First-principles data

Lu2ZnTiO6 (#148)
functional: r2SCAN+D3(BJ)-ATM
lowest ω_opt(Γ) (< 0 if imaginary): 106.3 cm^-1
orientationally averaged electronic relative permittivity εr,∞: 4.795
polarization-averaged long-wavelength refractive index: 2.190
Δn (ne − no): 0.017

YSc2InN4 (#25), +2% equibiaxial strain in (010), other strain components zero
functional: SevenNet-0 (machine-learned potential)
energy relative to the unstrained structure: 12.34 meV atom⁻¹
⟨σ∥⟩ (tension positive): 7.397 GPa

K4H2ClBr (P2/m)
functional: HSE06
minimum distance from K to its nearest neighbors: 2.935 angstrom
d_max from K to its first coordination shell: 3.218 angstrom

CuInSTe (#24)
functional: r2SCAN
calculated energy gap: 0.2 eV

AgFe2IO6 (#146)
functional: HISS
average volume per atom: 12 Å3/atom

Mg2BeHgZn2S6 (C2)
functional: PET-OMAD-S (machine-learned potential)
θD from elastic constants: 315.5 K

antifluorite dilithium oxide, +2.4% equibiaxial strain in (110), other strain components zero
functional: r2SCAN+D3(BJ)-ATM
calculated minimum vertical band gap: 5.923 eV

Rb4KAgTe2H2 (#139)
functional: HISS+SOC
calculated energy gap: 1.7 eV

NaBC (P63/mmc), -1.5% biaxial strain in the (0001) plane
functional: r2SCAN+D3(BJ)-ATM
remark: doubtful
total (electronic + ionic) dielectric constant: 10

TiCuRhGa (F-43m)
functional: PET-OMAD-S (machine-learned potential)
average volume per atom: 14 Å3/atom

PdPtSn2 (Pmn21)
functional: HSE06
polycrystalline P-wave velocity: 3.918 km s⁻¹
isotropic aggregate VS: 1.981 km s⁻¹
θD from elastic constants: 246.3 K

TiPdP (#189), lattice fixed to that of ScPdP
functional: r2SCAN
mean nearest-neighbor separation: 2.505 angstrom
mean bond length between the Ti site and its 11 nearest neighbours: 2.856 angstrom

Zr2Au3In2 (#166)
functional: r2SCAN+SOC
average volume per atom: 21 Å3/atom

Sr2SnO2Se2 (C2/m)
functional: mTASK
electron effective mass m*: 1.84 m_e

ZrN (P63/mmc)
functional: LDA
formation energy: -2.2 eV atom⁻¹
measured: ZrN (B1, Fm-3m): formation enthalpy -368.4 kJ/mol

AgCd2GaS4 (#121)
functional: LDA
formation energy: -0.6 eV atom⁻¹

Sc2PbTiO6 (R3)
functional: SevenNet-0 (machine-learned potential)
average volume per atom: 13 Å3/atom

InS (Pnnm), +1% biaxial strain in the (001) plane
functional: PBEsol
calculated minimum vertical band gap: 1.491 eV
measured: unstrained InS (orthorhombic, Pnnm): smallest direct gap 2.58 eV (single crystal, 10 K, optical absorption)

K2LiAs (#160)
functional: WC
electron effective mass m*: 0.11 m_e

AuLi4 (#139)
functional: HSE06
lowest ω_opt(Γ) (< 0 if imaginary): 137.4 cm^-1

RbAsF4 (C2)
functional: DD-RSH-CAM
calculated energy gap: 9.4 eV

HfInSeS (#160)
functional: r2SCAN+SOC
mean density of states in a window of roughly ±0.2 eV centred on EF: 0.407 states/eV per atom
average electron speed at the Fermi level: 5.395 10⁵ m/s

SrPdAs (#194)
functional: rSCAN
formation energy: -1.1 eV atom⁻¹

In2Ga5AlP8 (#156)
functional: PBEsol
isotropic aggregate VS: 3.256 km s⁻¹
θD from elastic constants: 388.3 K

Mg2CdZnO4 (#8)
functional: r2SCAN-L
remark: doubtful: it includes the strain energy of another functional's geometry
formation energy: -2.1 eV atom⁻¹

SrCa2In3Bi6 (C2/m)
functional: PET-MAD-S 1.6 (machine-learned potential)
formation energy: -0.5 eV atom⁻¹

elemental barium (Ba) (#229), (001) plane strained biaxially by -3%
functional: mBEEF
mean density of states in a window of roughly ±0.2 eV centred on EF: 1.304 states/eV per atom
average electron speed at the Fermi level: 3.658 10⁵ m/s
energy relative to the unstrained structure: 4.660 meV atom⁻¹
⟨σ∥⟩ (tension positive): -0.268 GPa

Cd4SeTe3 (#6), (001) plane strained biaxially by -0.5%
functional: PET-OMAD-S (machine-learned potential)
lowest ω_opt(Γ) (< 0 if imaginary): 25.33 cm^-1

Cu4ZrS4 (#121)
functional: r2SCAN
average volume per atom: 18 Å3/atom

In2SSe2 (#8)
functional: PBEsol
K0: 25 GPa

CaIrRuGe2 (#119)
functional: LDA
mean density of states in a window of roughly ±0.2 eV centred on EF: 0.486 states/eV per atom

NbIrP (#189), lattice fixed to that of ZrIrP
functional: PBEsol
remark: doubtful
phonon contribution to the basal-plane electrical resistivity at room temperature: 200.7 micro-ohm cm
c-axis ρe-ph at room temperature: 144.6 micro-ohm cm
electron-phonon coupling constant λ: 0.605
electron mean free path at room temperature: 2.299 nm